First-principles data

Formula & Symmetry & Case & Theory & Result & observed \\
\hline
Ta2NbN3 & P-62m, No. 189 & - & DFT-r2SCAN & density of states N(E) averaged over approximately E_F ± 0.2 eV 0.107 states/eV per atom & - \\
Cd2Zn2S3Se & P3m1, No. 156 & - & PBEsol+D3(BJ) & calculated smallest direct gap 0.709 eV & - \\
YZn & Pm-3m, No. 221 & cell parameters taken from LaZn & DFT (LDA) & K_0 39 GPa & unstrained YZn (Pm-3m): bulk modulus 64.2 GPa (single crystal, from single-crystal elastic constants) \\
Ga2AlP3 & P3m1, No. 156 & +2.4% [11-20]/[1-100] shear strain & HSE06@PBE & calculated smallest direct gap 2.505 eV & - \\
K2TaSbO6 & Fm-3m, No. 225 & under 9 GPa & SevenNet-0+D3(BJ) (machine-learned potential) & average volume per atom 12.2 Å^3/atom & - \\
Br2Cl3F3 & Cm, No. 8 & biaxially strained by +2.25% in the (001) plane & PET-MAD-S 1.6+D3(BJ) (machine-learned potential) & average volume per atom 23.2 Å^3/atom & - \\
HfWMo2N4 & P3m1, No. 156 & - & MACE-MPA-0 (machine-learned potential) & average volume per atom 10.6 Å^3/atom & - \\
ZrF4 & Ccce, No. 68 & under 6 GPa & HSE06@PBE & calculated band-gap energy 8.38 eV & - \\